| Formula | Symmetry | Case | Functional | Volume per atom [Å³ per atom] | observed |
|---|---|---|---|---|---|
| InGa4P2As3 | R3m | - | r²SCAN | 22.8 | - |
| fcc Ca | Fm-3m | +1.5% uniaxial strain along [111] | r²SCAN | 43.6 | unstrained Ca (Fm-3m): volume = 43.93 Å³/atom (298 K, diffraction) |
| Pb2SrS3 | Immm, No. 71 | - | PET-MAD-S 1.6 (machine-learned potential) | 27.1 | - |
| Cs2Rb2TlBr5 | C2 | - | GGA-PBEsol | 41.7 | - |